Task: estimate the DFT (r2SCAN) result for a disordered solid solution of Cu2GeSe1.467S1.533 in Imm2, #44.
Answer: volume 19.8 Å³/atom

Task: estimate the DFT (r2SCAN) result for a disordered solid solution of CoGa0.5Zr0.5 in Pm-3m, #221.
Answer: volume 14.0 Å³/atom

Task: estimate the r²SCAN+rVV10 result for Ba4Cu in Cmce, #64.
Answer: volume 53.7 Å³/atom

Task: estimate the r²SCAN+rVV10 result for HSe2Y in Pmn21, #31.
Answer: volume 24.1 Å³/atom

Q: What does DFT (r2SCAN) give for C2Ho2Re in Pnma, #62?
A: The volume is 16.2 Å³/atom.

Q: What does DFT (r2SCAN) give for a random alloy of Cr1.5Fe1.5C in Pnma?
A: The volume is 9.7 Å³/atom.

Task: estimate the DFT (r2SCAN) result for As7Ga8P in F-43m, #216.
Answer: volume 22.4 Å³/atom

Task: estimate the r²SCAN+U result for Au2F8Ni in P21/c, #14.
Answer: volume 13.8 Å³/atom
In the lab, it shows a volume of 13.89 Å³/atom (diffraction).